DFT results

With PBEsol+U, we obtain for VAlSe3 (R32, No. 155) a volume of 20.5 Å³ per atom.

Calculations on Cu (Fm-3m, No. 225) (pressure: 10 GPa) with LDA yield a volume of 10.6 Å³ per atom. As measured, Cu (Fm-3m) at ambient pressure has a volume of 11.81 Å³/atom (diffraction).

With PBE, we obtain for CaY2Ge2 (P4/mbm, No. 127) a volume of 24.9 Å³ per atom.

Calculations on NbW2Mo3S6Se6 (P-62m, No. 189) (uniaxial [0001] strain of +3%) with GFN1-xTB (tight binding) yield a volume of 18.5 Å³ per atom.

Calculations on Ta2NbP3 (Pmc21) with PBE yield a volume of 16.3 Å³ per atom.

With PBE+D3(BJ), we obtain for Mo3WS8 (Pmm2, No. 25) a volume of 17.3 Å³ per atom.

Calculations on La2NiVO6 (P4/mmm, No. 123) with PBE yield a volume of 11.7 Å³ per atom.

Calculations on Sb2RuAlO6 (C2/m) (at 12 GPa) with PET-OMat-S (machine-learned potential) yield a volume of 11.2 Å³ per atom.

With PET-OMat-S (machine-learned potential), we obtain for In2GaAl3P6 (Cm, No. 8) (uniaxial [010] strain of -1%) a volume of 22.5 Å³ per atom.

Calculations on MgSiSb2 (R3m, No. 160) with PBE yield a volume of 31.5 Å³ per atom.

Calculations on Ge3Sn2C3 (P3m1, No. 156) with PET-OMat-S (machine-learned potential) yield a volume of 16.7 Å³ per atom.

With PBEsol, we obtain for ScYAl2O6 (P4/mmm, No. 123) (pressure: 20 GPa) a volume of 8.9 Å³ per atom.